First-principles data

crystal & space group & lab value & method & result \\
\hline
ordered VW$_{0.5}$Mo$_{0.5}$ (110) & F$\bar{4}$3m, No. 216 & - & r2SCAN meta-GGA & E$_{surf}$ 3.01 J/m2 \\
CuIn$_{4}$Sr & Cmcm, No. 63 & - & r2SCAN meta-GGA & bulk modulus B 50 GPa \\
CaCu3Ti4O12 & Im-3 & Young's modulus 256 GPa (powder, instrumented indentation) & r2SCAN meta-GGA & shear modulus G 123 GPa; elastic modulus (E) 312 GPa \\
Cd$_{3}$SeTe$_{2}$ (101) & Cc, No. 9 & - & r2SCAN+rVV10 & E$_{surf}$ 0.40 J/m2 \\
BiHfKO$_{6}$Sr & F$\bar{4}$3m, No. 216 & - & an optimally tuned hybrid (PBE-based) & optimally tuned short-range exact-exchange fraction 23.9 %; quadratic spread of the Wannier function used to tune the functional 1.08 Å² \\
Sr17CaCu18P18 & P-3m1 & - & HSE06 hybrid DFT & formation energy -0.94 eV/atom \\
Al2Te4O11 & P21/c & - & HSE06 hybrid DFT & average volume per atom 14.4 A^3/atom \\
Ca$_{3}$Co$_{16}$GaO$_{32}$ & P1, No. 1 & - & r2SCAN+U & total magnetic moment per atom 0.00 μ_B/atom \\